{"formula": "SrGa2Se2Te2", "sg": "Cccm", "case": "keeping the BaGa2Se2Te2 lattice", "xc": "r2SCAN", "calculated direct gap Eg,dir [eV]": 1.480}
{"formula": "GaAl2BN4", "sg": "I-4", "case": "-1% biaxial strain in the (001) plane", "xc": "DD-RSH-CAM", "calculated direct gap Eg,dir [eV]": 5.077}
{"formula": "half-Heusler TaRhSn", "case": "(001)-plane biaxial strain: +1.5%", "xc": "HSE06", "calculated direct gap Eg,dir [eV]": 1.894}
{"formula": "YAgO2", "sg": "P63/mmc", "case": "at 8 GPa", "xc": "PBEsol", "calculated direct gap Eg,dir [eV]": 3.009}
{"formula": "Zr2PtNiGe2", "sg": "P-4m2", "case": "keeping the Ti2PtNiGe2 lattice", "xc": "optB88-vdW", "calculated direct gap Eg,dir [eV]": 0.756}
{"formula": "AuNCO", "sg": "Cmcm", "case": "on the lattice of AgNCO", "xc": "PBE0", "calculated direct gap Eg,dir [eV]": 2.529}
{"formula": "MgAgCl3", "sg": "R-3", "case": "(0001)-plane biaxial strain: +3%", "xc": "HSE06", "calculated direct gap Eg,dir [eV]": 4.723}
{"formula": "NaLiSrSiO4", "sg": "I-4", "case": "(001)-plane biaxial strain: -1%", "xc": "r2SCAN", "calculated direct gap Eg,dir [eV]": 5.801}
{"formula": "MoSSe", "sg": "Cm", "case": "+2.25% equibiaxial strain in (100), other strain components zero", "xc": "LDA", "calculated direct gap Eg,dir [eV]": 1.121}
{"formula": "SrCu2O2", "sg": "I41/amd", "case": "ε_[001] = -1%, uniaxial", "xc": "TM", "calculated direct gap Eg,dir [eV]": 1.687, "lab value": "unstrained SrCu2O2 (I41/amd): band gap 3.3 eV"}
{"formula": "wurtzite GaN", "case": "(11-20)-plane biaxial strain: +3%", "xc": "PBEsol", "calculated direct gap Eg,dir [eV]": 1.347, "lab value": "unstrained GaN (wurtzite, P63mc): band gap 3.4 eV (optical)"}
{"formula": "LiNbSeO6", "sg": "R3", "case": "on the lattice of LiNbTeO6", "xc": "DD-RSH-CAM", "calculated direct gap Eg,dir [eV]": 3.665}
{"formula": "Ca2SnO4", "sg": "Pbam", "case": "(001)-plane biaxial strain: +3%", "xc": "AM05", "calculated direct gap Eg,dir [eV]": 2.538, "lab value": "unstrained Ca2SnO4 (Pbam): band gap 5.05 eV"}
{"formula": "Ag3PS4", "sg": "Pmn21", "xc": "SCAN+rVV10", "calculated direct gap Eg,dir [eV]": 1.443, "lab value": "band gap 2.43 eV (powder, diffuse reflectance)"}
{"formula": "SnSi7", "sg": "Cm", "case": "+1.6% equibiaxial strain in (001), other strain components zero", "xc": "B3PW91", "calculated direct gap Eg,dir [eV]": 1.618}
{"formula": "SnTeS4", "sg": "P2/m", "xc": "LDA", "calculated direct gap Eg,dir [eV]": 1.138}
{"formula": "Mg2SnSiAs4", "sg": "I-4", "xc": "CAM-B3LYP", "calculated direct gap Eg,dir [eV]": 4.262, "GH [GPa]": 34.22, "Hill-averaged Young's modulus [GPa]": 86.67, "elastic modulus C11 [GPa]": 95.86, "elastic modulus C12 [GPa]": 43.47, "elastic modulus C13 [GPa]": 48.00}
{"formula": "TeO2", "sg": "Fdd2", "case": "+3% [100]/[010] shear strain", "xc": "MVS", "calculated direct gap Eg,dir [eV]": 4.652, "lab value": "unstrained TeO2 (alpha-TeO2 (paratellurite), P41212): smallest direct gap 3.79 eV (powder, diffuse reflectance spectroscopy)"}
{"formula": "monoclinic Y2O3", "sg": "C2/m", "xc": "DD-RSH-CAM", "calculated direct gap Eg,dir [eV]": 7.281, "lab value": "Y2O3 (bixbyite, Ia-3): band gap 5.5 eV"}
{"formula": "K2LaBiS4", "sg": "P2/m", "xc": "HSE06", "calculated direct gap Eg,dir [eV]": 2.927}
{"formula": "Rb2ZrCl6", "sg": "R-3", "xc": "MGGAC", "calculated direct gap Eg,dir [eV]": 4.382}
{"formula": "TiRuTe", "sg": "F-43m", "case": "keeping the TiFeTe lattice", "xc": "GW (G0W0@r2SCAN)", "calculated direct gap Eg,dir [eV]": 2.139}
{"formula": "BaGaAlSe4", "sg": "P4/nbm", "xc": "rVV10", "calculated direct gap Eg,dir [eV]": 1.924}
{"formula": "Sr2Sc3InO8", "sg": "Cm", "case": "(100)-plane biaxial strain: +2.25%", "xc": "HSE06", "calculated direct gap Eg,dir [eV]": 4.787, "energy relative to the unstrained structure [meV per atom]": 10.75, "direction-averaged in-plane stress σip (positive for tension) [GPa]": 5.833}
{"formula": "In4AlAs5", "sg": "R3m", "case": "keeping the In4AlP5 lattice", "xc": "GW (G0W0@r2SCAN)", "calculated direct gap Eg,dir [eV]": 1.421}
{"formula": "Sr3SSe2", "sg": "P-3m1", "case": "ε_[1-100] = +0.5%, uniaxial", "xc": "HISS", "calculated direct gap Eg,dir [eV]": 4.106, "energy relative to the unstrained structure [meV per atom]": 0.163, "stress along the uniaxial loading direction (positive for tension) [GPa]": 0.354}
{"formula": "chalcopyrite AgAlS2", "xc": "WC", "calculated direct gap Eg,dir [eV]": 1.831, "lab value": "band gap 3.13 eV (chalcopyrite)"}
{"formula": "Pb6HgTe7", "sg": "I4/mmm", "xc": "vdW-DF", "calculated direct gap Eg,dir [eV]": 0.684}
{"formula": "stannite Cu2ZnGeSe4", "sg": "I-42m", "case": "keeping the Cu2ZnSnSe4 lattice", "xc": "HSE03", "calculated direct gap Eg,dir [eV]": 0.454, "lab value": "unstrained Cu2ZnGeSe4 (I-4): band gap 1.38 eV (powder, diffuse reflectance)"}
{"formula": "Lu2Se3", "sg": "R-3c", "xc": "r2SCAN-L", "calculated direct gap Eg,dir [eV]": 2.512}
{"formula": "Na2HgSe2", "sg": "I4/mmm", "case": "(001)-plane biaxial strain: +0.8%", "xc": "PBEsol", "calculated direct gap Eg,dir [eV]": 1.423}
{"formula": "2H-WSe2", "case": "+3% uniaxial deformation along [11-20], cell otherwise fixed", "xc": "HSE06+D3(BJ)", "calculated direct gap Eg,dir [eV]": 1.734, "lab value": "unstrained WSe2 (2H, P63/mmc): smallest direct gap 1.73 eV"}